| Formula | Space group | Case | Method | Remark | Result | measured |
|---|---|---|---|---|---|---|
| Zn2AlBiO6 | #146 | - | SCAN+rVV10 | - | average volume per atom 10.6 Å³ per atom | - |
| ZrMo2Se8 | P-3m1 | - | MACE-MPA-0 (machine-learned potential) | doubtful: it includes the strain energy of another functional's geometry | formation energy per atom -0.28 eV atom⁻¹ | - |
| ZnSiSbAs | #24 | - | DFT-PBEsol | - | cell length a 5.790 angstrom; lattice parameter b 5.841 angstrom; length of lattice vector c 11.44 angstrom; crystal density 4.979 g/cc; average nearest-neighbor distance 2.463 angstrom | - |
| Hf4TiS4Se6 | #156 | - | rev-vdW-DF2 | - | cell length a 3.646 angstrom; length of lattice vector c 30.05 angstrom; crystal density 6.546 g/cc; average nearest-neighbor distance 2.590 angstrom | - |
| C7H7ClO4 | #2 | under 2 GPa | r2SCAN+D3(BJ) | doubtful: two programs disagree under rVV10 | hole conductivity effective mass (directional harmonic mean) 3.104 m_e | - |
| 15R-ZnS | R3m | - | DFT-PBEsol | - | total (electronic + ionic) dielectric constant 8.9 | ZnS (F-43m): static permittivity 8.9 (300 K, oscillator fit to infrared reflectivity) |
| Zr2OF5 | #139 | - | BEEF-vdW | - | formation energy per atom -3.59 eV atom⁻¹ | - |
| Be3Zn4S5Se2 | #160 | sheared by +2.25% between the [1-100] and [0001] axes | DFT-HSE06 | - | theoretical lowest direct band-gap energy E_dir 3.795 eV; strain energy 0.973 meV per atom; shear stress component 0.806 GPa | - |
| CoPt4Ni8 | C2/m | - | MACE-MPA-0 (machine-learned potential) | without LO-TO splitting | highest Γ-point phonon frequency 227 cm^-1 | - |
| Cs2CdSnTeSe3 | P21 | - | DFT (LDA) | doubtful: it includes the strain energy of another functional's geometry | formation energy per atom -0.75 eV atom⁻¹ | - |
| HfAlS2 | #166 | - | DFT-PBEsol | - | lowest Γ-point phonon frequency excluding acoustic modes (imaginary reported as negative) 34.81 cm^-1 | - |
| Pb3SnS4 | #15 | - | SOGGA | - | average volume per atom 24.7 Å³ per atom | - |
| Fe7Co2 | #164 | (0001) in-plane biaxial strain of +1.5% | DFT (LDA) | - | theoretical band-gap energy 0.00 eV | - |
| Mn3Fe3Co2Ni2 | #99 | (001) in-plane biaxial strain of -1.5% | SOGGA | doubtful | DOS near EF (about ±0.2 eV) 1.357 states/eV per atom; spin polarisation in the vicinity of the Fermi level 15.65 %; largest local magnetic moment (spin contribution) 2.214 μ_B | - |
| chalcopyrite cadmium germanium arsenide | - | under 2 GPa | DFT-HSE06 | - | theoretical lowest direct band-gap energy E_dir 0.663 eV | CdGeAs2 (I-42d) at ambient pressure: band gap 0.57 eV |
| Mo2Cu3 | #129 | - | DFT-PBEsol | doubtful | reflectance (589 nm) 58.07 %; index of refraction n for 589 nm light 3.108; extinction coefficient κ (λ = 589 nm) 3.575; extinction coefficient κ (λ = 193 nm) 2.349 | - |